DFT results

HSE gives K2TaNbO6 (space group Amm2) a calculated band gap of 3.11 eV. Measurements on KTa0.5Nb0.5O3 (alloy) find a band gap of 3.6 eV.
GGA-PBE gives Zn7Se2Te5 (space group R3m) (-0.8% biaxial strain in the (0001) plane) a lattice constant a of 4.254 Å, a lattice constant c of 73.70 Å, a density of 5.406 g/cm³, a mean distance to the nearest neighbour of 2.583 Å, a shortest distance from Zn to its first shell of neighbours of 2.483 Å and a longest distance from Zn to its first shell of neighbours of 2.676 Å.
PBEsol+D3(BJ) gives orthorhombic lanthanum orthoborate (at 6 GPa) a calculated band gap of 4.94 eV.
r²SCAN+D4 gives ordered Al0.75In0.25As (space group P-43m) a calculated smallest direct gap of 1.914 eV.
GFN1-xTB (tight binding) gives wurtzite boron nitride (-0.75% biaxial strain in the (0001) plane) an energy relative to the unstrained cell of 2.244 meV/atom and a mean in-plane stress, positive in tension of -8.247 GPa.
GGA-PBEsol predicts that ordered Zr0.4Ti0.6N (space group I4/mmm) (+1.5% biaxial strain in the (001) plane, other dimensions held) has a mean distance to the nearest neighbour of 2.140 Å, a shortest distance from Zr to its first shell of neighbours of 2.210 Å and a longest distance from Zr to its first shell of neighbours of 2.225 Å.
GGA-PBE gives Mg4YNbO8 (space group I-4) a formation energy of -2.72 eV/atom.
LDA gives Pb2SnZrS2O4 (space group I4/m) a hole mass (harmonic mean over directions) of 0.170 m_e.
PBE+D3(BJ) predicts that Zr2TiMoSe8 (space group P2/m) (-4.5% uniaxial strain along [010], other dimensions held) has a mean distance to the nearest neighbour of 2.571 Å, a shortest distance from Se to its first shell of neighbours of 2.530 Å and a longest distance from Se to its first shell of neighbours of 2.667 Å.
PET-OMat-S (machine-learned potential) predicts that Ta2NbCN2 (space group Pm) (-1.5% biaxial strain in the (100) plane) has an energy relative to the unstrained cell of 8.914 meV/atom and a mean in-plane stress, positive in tension of -8.444 GPa.
GGA-PBE predicts that Ti4Co5Ni (space group P4/mmm) (+1.6% uniaxial strain along [100]) (remark: doubtful) has a density of states within about 0.2 eV of the Fermi level of 1.118 states/eV per atom, a spin polarisation near the Fermi level of -9.32 %, a largest spin moment on one atom of 0.958 μB and an energy relative to the unstrained cell of 1.288 meV/atom.
PET-OMAD-S (machine-learned potential) predicts that YSc4N5 (space group Immm) has a shear modulus (Hill average) of 151.2 GPa and a Young's modulus (Hill average) of 359.6 GPa.
GGA-PBEsol predicts that InGaCuO4 (space group R3m) (+2% uniaxial strain along [0001], other dimensions held) has a calculated band gap of 0.00 eV.
PET-OMat-S (machine-learned potential) predicts that ordered ZnS0.5Se0.5 (space group P6_3mc) (+3% biaxial strain in the (0001) plane) has an energy relative to the unstrained cell of 15.29 meV/atom and a mean in-plane stress, positive in tension of 3.520 GPa.
GGA-PBE gives Heusler MnPd2Sb a volume of 16.9 Å³/atom. In the lab, it shows a volume of 16.48 Å³/atom (diffraction).
MACE-MPA-0+D3(BJ) (machine-learned potential) predicts that Li7Cu2N3 (space group R-3m) (remark: without LO-TO splitting) has a highest zone-center phonon of 875 cm-1.